First-principles data

According to r²SCAN, SbGaO₂S (space group P4mm, tetragonal) has a volume per atom of 15.5 Å^3/atom.

At the LDA level, Y₅Cu₄Al (space group P4/mmm, tetragonal) shows a mean density of states in a window of roughly ±0.2 eV centred on EF of 0.626 states/eV per atom.

According to HSE12, a (100) slab of LuFe₄Ge₂ (space group P4₂/mnm, tetragonal) (7.0 Å film) has a total magnetic moment per atom of 1.65 μB/atom.

According to MS0, a sheet of PbMn2I6 (space group C2/m) (2 layers) has a total magnetic moment per atom of 1.11 μB/atom.

At the GGA-PBEsol level, Cr substituting for Pb (6-fold site) in Pb3O4 (space group P42/mbc) (1 in 12) shows a total spin magnetic moment of the cell of 2 μB and a largest local magnetic moment (spin contribution) of 1.669 μB.

At the GAM level, Sr₂AgCuBiAs (space group Cm, monoclinic) shows a mean density of states in a window of roughly ±0.4 eV centred on EF of 0.157 states/eV per atom.

According to GGA-PBEsol, a (110) slab of Pt₃Ag₂ (space group I4/mmm, tetragonal) (3.9 Å film) has an E_surf of 1.85 J/m2.

According to r²SCAN, NbVNi (space group Amm2, orthorhombic) has a mean density of states in a window of roughly ±0.4 eV centred on EF of 1.075 states/eV per atom.

According to SCAN, the neutral nickel vacancy in ScNi₄Ga (space group F-43m, cubic) (24-atom cell, from the pure elements) (remark: doubtful: it includes the strain energy of another functional's geometry) has a formation energy of 1.42 eV.

According to HSEsol, Zn substituting for Al in PdAl (space group P213) (1 in 16) has a mean density of states in a window of roughly ±0.4 eV centred on EF of 0.260 states/eV per atom.

At the LDA level, the (010) surface of Y2ScN3 (space group Immm) (9.5 Å film) shows an E_vac − E_CBM of 3.45 eV.

At the HSE06 level, a magnesium atom occupying a titanium lattice site in L12 TiPt₃ (space group Pm-3m, cubic) (1 in 8) (remark: doubtful) shows an energy of substitution of 0.09 eV.

At the HSE06 level, TiMoN (space group P4/nmm) shows a volume per atom of 11.6 Å^3/atom.

According to r2SCAN+D3(BJ)-ATM, a (010) slab of In₂TeMoO₈ (space group Cmmm, orthorhombic) (3.5 Å film) has an E_surf of 0.93 J/m2.

At the GGA-PBEsol level, the neutral palladium vacancy (next to 1 Fe and 11 Pd) in FePd₈ (space group I4/mmm, tetragonal) (27-atom cell) shows a mean density of states in a window of roughly ±0.4 eV centred on EF of 1.098 states/eV per atom, a spin polarization P close to the Fermi level of -13.21 % and a largest local magnetic moment (spin contribution) of 3.378 μB.

According to r2SCAN+D3(BJ)+SOC, a zinc atom occupying a germanium lattice site in V₆GeSb (space group Pm-3, cubic) (1 in 4) has an energy of substitution of 2.02 eV.

At the r²SCAN level, the neutral potassium vacancy (18-fold site) in K₃Cu₃As₂ (space group R-3m, rhombohedral) (32-atom cell, from the pure elements) shows a formation energy of 1.73 eV.

According to rVV10, CuSe2Cl (space group P21/c) has a conduction-band effective mass of 0.78 m0.

At the r2SCAN+rVV10 level, a (110) slab of TiRuCoAl (space group F-43m, cubic) (8.3 Å film) shows a calculated E_gap of 0.00 eV.

Experimentally, Pb2SeO4F2 (C2/c) has a = 14.078, b = 4.627, c = 8.863 Å (powder diffraction refinement, on the paper's own axes). According to HSE06, Pb2SeO4F2 (space group C2/c) has a lattice parameter a of 14.29 Å, a cell parameter along the b axis of 4.680 Å, a unit-cell edge length c of 8.848 Å, a mass per unit volume of 7.018 g/cm^3, a mean nearest-neighbour distance of 1.971 Å and an angle between the a and c axes of the conventional cell of 107.8 °.

According to vdW-DF2, a (010) slab of TiTaW₂ (space group Imm2, orthorhombic) (6.8 Å film) has an E_surf of 2.30 J/m2.

At the LDA level, CsKPdH2 (space group I4mm) shows a conduction-band effective mass of 0.33 m0.

At the r²SCAN level, Ti₄GaSiC₂ (space group P-6m2, hexagonal) shows a lattice parameter a of 3.065 Å and a unit-cell edge length c of 13.04 Å.

At the HSE12s level, Sc5SiSe3S (space group Cm) shows a volume per atom of 19.7 Å^3/atom.